## La2Cu4AlSi3 (P-4m2, No. 115)
r²SCAN results
remark: metallic, and in good metals electrons carry most of the heat
bulk/shear modulus ratio: 1.62
speed of sound (longitudinal): 5.65 km/s
transverse acoustic velocity: 3.29 km/s
average sound velocity: 3.65 km/s
Debye temperature (Θ_D): 420 K
theoretical minimum κ_L: 1.0 W m⁻¹ K⁻¹

## ScTi2InC (P4/mmm, No. 123)
r²SCAN results
abs(C_Q) for Ti: 74.3 MHz
highest Ti NQR frequency: 15.9 MHz
In-site V_zz: 1.75 ×10²¹ V/m²
EFG asymmetry parameter η at the In site: 0.00
abs(C_Q) for In: 32.8 MHz
highest In NQR frequency: 5.46 MHz

## RbK2PtO4 (I-4m2, No. 119)
r²SCAN results
mean Bader effective charge Q_B of Rb: 0.85 e
mean Bader effective charge Q_B of K: 0.85 e
mean Bader effective charge Q_B of Pt: 1.39 e
mean Bader effective charge Q_B of O: -0.99 e

## Na2S (P63/mmc, No. 194)
r²SCAN results
average volume per atom: 20 A^3/atom
observed: Na2S (Fm-3m): volume 23.39 Å³/atom (diffraction)

## YNiSiN (P4/nmm, No. 129)
r²SCAN results
wavelength of the reflectance dip: 650 nm
R at the reflectance dip: 22 %

## ordered Hf0.5Ti0.5W7 (Cmmm, No. 65)
r²SCAN results
average volume of hafnium atoms by Bader partitioning: 12.7 Å³
average volume of titanium atoms by Bader partitioning: 9.6 Å³
average volume of tungsten atoms by Bader partitioning: 16.8 Å³

## MgZrS3 (P21/m, No. 11)
r²SCAN results
elastic stiffness constant C44: 29.6 GPa
elastic stiffness constant C55: 31.6 GPa
elastic stiffness constant C66: 15.9 GPa
elastic stiffness constant C15: 6.3 GPa
elastic stiffness constant C25: 3.3 GPa
elastic stiffness constant C35: 23.3 GPa

## ordered MgBr0.5Cl1.5 (R-3m, No. 166)
r2SCAN+rVV10 results
effective mass of electrons: 0.37 m_0

## Rb2TlCl3 (Immm, No. 71)
r2SCAN+rVV10 shifted to the HSE06 gap results
index of refraction along a at a wavelength of 589 nm: 1.75
refractive index for 589 nm light polarised parallel to the b-axis: 1.78
n (E ∥ c, λ = 589 nm): 1.75

## TaNbNiPd (P4mm, No. 99)
r²SCAN results
abs(C_Q) for Nb: 14.7 MHz
highest Nb NQR frequency: 2.44 MHz
Ni-site V_zz: -3.82 ×10²¹ V/m²
EFG asymmetry parameter η at the Ni site: 0.00
abs(C_Q) for Ni: 15.0 MHz
highest Ni NQR frequency: 7.49 MHz

## Fr2UF8 (I4/mmm, No. 139)
r2SCAN+U results
Fr-site V_zz: 8.65 ×10²¹ V/m²
EFG asymmetry parameter η at the Fr site: 0.00
U-site V_zz: -0.72 ×10²¹ V/m²
EFG asymmetry parameter η at the U site: 0.00
F-site V_zz: 8.37 ×10²¹ V/m²
EFG asymmetry parameter η at the F site: 0.08

## C10H8CdN2O2S2 (P21/c, No. 14)
r2SCAN+rVV10 results
pressure derivative of the band gap: -67.3 meV/GPa
calculated band-gap deformation potential dE_g/d ln V: 1.32 eV
calculated logarithmic volume derivative of the minimum direct bandgap: 1.32 eV
modulus of hydrostatic compression: 19.6 GPa

## C10H18BaN2O18 (C2/m, No. 12)
r2SCAN+rVV10 results
2p-projected electron count per N site in the occupied bands: 3.9
occupied N 2p band center relative to the valence band maximum: -6.88 eV
1s-projected electron count per H site in the occupied bands: 0.5
occupied H 1s band center relative to the valence band maximum: -6.61 eV

## V2RhC (P63/mmc, No. 194)
r²SCAN results
interband contribution to ε_2 at 0.5 eV: 87
interband contribution to ε_2 at 0.75 eV: 66
interband contribution to ε_2 at 1 eV: 62
interband contribution to ε_2 at 1.25 eV: 46
interband contribution to ε_2 at 1.5 eV: 39
interband contribution to ε_2 at 2 eV: 37

## MgRhPtIn (F-43m, No. 216)
r²SCAN results
wavelength of the reflectance dip: 500 nm
R at the reflectance dip: 40 %

## Ni-struvite (NH4NiPO4·6H2O)
r2SCAN+U+rVV10 results
effective density of states for holes at T = 300 K: 1.2e+20 per cm³
valence-band separation E_v1 − E_v2 within the VBM spin channel: 0.00 eV
energy spacing ΔE between the α- and β-spin valence-band tops: 0.26 eV